When KNbO3 (Pm-3m) is calculated with DFT (r2SCAN), the volume is 12.8 Å³ per atom. Measurements on KNbO3 (P4mm) find a volume of 12.98 Å³/atom (diffraction).